Computed values

ordered TiSi<sub>0.625</sub>Ge<sub>0.375</sub> (space group P2/m, monoclinic) by PET-OMAD-S (machine-learned potential) (remark: doubtful) => mean atomic volume 14.6 Å³/atom
ordered MgS<sub>0.2</sub>Se<sub>0.4</sub>Te<sub>0.4</sub> (space group Imm2, orthorhombic) by r2SCAN => mean atomic volume 28.2 Å³/atom
ZrGePbO<sub>6</sub> (space group P2, monoclinic) by PBEsol (remark: doubtful) => directionally averaged hole effective mass (harmonic mean) 6.078 m_0
HfNbTi2O8 (space group Pmmm) by r2SCAN => largest local spin magnetic moment μ<sub>spin</sub> 0.331 μ_B
ordered Cd<sub>0.25</sub>Zn<sub>0.75</sub>S<sub>0.5</sub>Te<sub>0.5</sub> (space group Cmm2, orthorhombic) by PBE => directionally averaged hole effective mass (harmonic mean) 0.210 m_0
Pt<sub>3</sub>Ni<sub>3</sub>Ge<sub>2</sub>Si (space group Pm, monoclinic), -1.5% biaxial strain parallel to (001) by PBE => average DOS within approximately ±0.2 eV of the Fermi level 0.256 states/eV per atom
rock-salt vanadium monohydride by PET-OMat-S (machine-learned potential) (remark: doubtful: the cell is unstable against strain in DFT) => elastic tensor component C<sub>11</sub> 162.4 GPa, elastic tensor component C<sub>12</sub> 193.1 GPa, elastic tensor component C<sub>44</sub> -30.89 GPa
Nb4AsP3 (space group C2), +2.4% uniaxial strain along [010] by PBE => first-shell P bond distance (max.) 2.592 Å, mean lateral strain ε<sub>lat</sub> -0.620 %
DyNiO3 (space group Pnma) by PBE+U => E<sub>f</sub> -2.52 eV atom⁻¹
MnP-type iron arsenide (space group Pnma, orthorhombic), -1.2% biaxial strain parallel to (010) by PBE => a-axis length 5.402 Å, b-axis lattice constant 3.313 Å, c lattice constant 5.972 Å, calculated density 8.126 g/cm^3, average nearest-neighbor distance 2.322 Å, shortest center-to-vertex distance in the Fe coordination polyhedron 2.322 Å [measured: FeAs (Pnma): a = 5.456, b = 3.328, c = 6.031 Å (4 K, neutron powder diffraction, on the paper's own axes); unstrained FeAs (orthorhombic, Pnma): density = 7.85 g/cm³]
Mo<sub>2</sub>IrCu (space group Pmm2, orthorhombic), pressure: 8 GPa by RPBE => calculated E<sub>g</sub> 0.00 eV
HfZn3 (space group Pm-3m) by PBEsol => lowest zone-centre optic mode frequency (negative when imaginary) 114.3 cm^-1